Calculated properties

(112̄0)-oriented IrTe₂ surface (P3̄m1), thickness t = 9.8 Å by DFT-PBE => work function 4.84 eV; vs experiment: IrTe2 (P-3m1): work function = 5.3 eV (single crystal, (001) face, 298 K, photoemission secondary-electron edge)
V2CO2 (I-4m2), sheet, 3 layers by r2SCAN+rVV10 (remark: doubtful) => work function 5.62 eV
HfSeTe, sheet by SCAN => work function 4.75 eV
Sn2Ge2S4TeSe3, sheet by PBE+D3(BJ) (remark: doubtful) => work function 5.24 eV
(101̄0)-oriented AuFeTe₂ surface (P3̄m1), thickness t = 10.7 Å by DFT-PBEsol (remark: doubtful) => work function 4.79 eV
graphite (C) (P6₃/mmc), sheet, 1L nanosheet by DFT (LDA) (remark: doubtful) => work function 4.55 eV; vs experiment: C (graphene, P63/mmc): work function = 4.34 eV (monolayer, film)
(112̄0)-oriented LaCo₂Ge surface (R3̄m), thickness t = 8.1 Å by vdW-DF => work function 3.10 eV
FeCo2 (P-3m1), (0001) surface, 12.3 Å film by DFT-PBE => work function 5.01 eV